DFT results

Crystal  Space group  Case  Functional  Remark  Theoretical band gap Eg [eV]  observed
tetragonal Ca₂Ir₄InGe₃  P4̄m2, tetragonal  -  HSEsol  -  0.00  -
monoclinic C₂₀H₁₂F₂N₄O₄  C2/c, monoclinic  (100) plane strained biaxially by +1.5%, remaining dimensions unchanged  HSE06+D3(BJ)  -  2.53  -
CO2  C2/c  at 6 GPa  HSE06+D3(BJ)  -  8.60  -
orthorhombic In₂Te₃  Fmm2, orthorhombic  -  LDA  -  0.00  In2Te3 (sphalerite, F-43m): band gap 1.04 eV
tetragonal ordered Ga₀.₂Al₀.₈N  I4̄, tetragonal  -  HSE06  -  4.60  -
Kr  Im-3m  at 1.5 GPa  r²SCAN+D3(BJ)  -  8.18  Kr (solid) at ambient pressure: band gap 11.6 eV (direct)
trigonal Pt₂In₃  P3̄m1, trigonal  -  HSE06  -  0.00  -
rhombohedral PtBiSn₆  R3̄, rhombohedral  -  HSE06  -  0.00  -
tetragonal V₃GeSi₅  I4mm, tetragonal  keeping the W₃GeSi₅ lattice  MVS  -  0.00  -
orthorhombic YLuO₃  Pnma, orthorhombic  -  PBE0  -  6.82  -
rhombohedral Na₃InCl₆  R3, rhombohedral  -  HSE06  -  5.09  -
orthorhombic IrCoNi₂Al₄  Pmm2, orthorhombic  -  HSE06  -  0.00  -
orthorhombic ZrS₃  Cmcm, orthorhombic  -  MN12-SX  -  2.02  ZrS3 (monoclinic, P21/m): optical gap 2.17 eV (single crystal, optical transmission)
Tl2GeTe  I-42d  -  HSE06  -  0.00  -
rhombohedral PAt₃  R3̄, rhombohedral  -  vdW-DF2  doubtful: it relaxed to a cell whose proportions differ from the given one's by over 8%  1.41  -
ZrSn3Se8  P-3m1  -  HSE06+D3(BJ)  -  0.80  -
orthorhombic CaCu₂O₃  Pmmn, orthorhombic  -  HSE06  -  0.00  -
Co2In  P63/mmc  -  HSE06  -  0.00  -
cubic Y₃FeIn  Pm3̄m, cubic  -  PBEsol  -  0.00  -
hexagonal Ti₆Ge₂Pt  P6̄2m, hexagonal  -  HISS+SOC  -  0.00  -
triclinic Mg₂V₂O₇  -  -1% strain applied along the [010] axis  r2SCAN  -  3.09  -
hexagonal Mn₆NiBi₂  P6̄2m, hexagonal  (101̄0) plane strained biaxially by -3%, remaining dimensions unchanged  HSE03  -  0.00  -
C10H10Cl2CdN6O2  P-1  +1.2% biaxial strain in the (001) plane  TASK  -  3.17  -
rhombohedral MnCr₂GeS₆  R3, rhombohedral  ordering with R3 symmetry, 75% of pairs unlike  r2SCAN  -  0.00  -
Mg3SnSi2O8  C2/m  +1% biaxial strain in the (100) plane  GW (G0W0@HSE06)  -  4.32  -
tetragonal GdMoO₄  I4₁/amd, tetragonal  -  PBEsol+U  -  0.00  -
Ba3CaO4  Cmmm  -  HSE06  -  3.20  -
LiNbO3-type LiTaO₃  -  -  HSE06  -  5.31  band gap 4.64 eV (optical absorption edge)
orthorhombic Ti₃CrCN  Amm2, orthorhombic  -  HSE06  -  0.00  -
monoclinic PbCdSn₂Se₄  P2/m, monoclinic  -  HSE06  -  0.00  -
orthorhombic ordered LaCo₂Mg₀.₅Zn₀.₅  Amm2, orthorhombic  -  HSE06  -  0.00  -
BaHOBr  P63mc  -  HSE12  -  6.24  -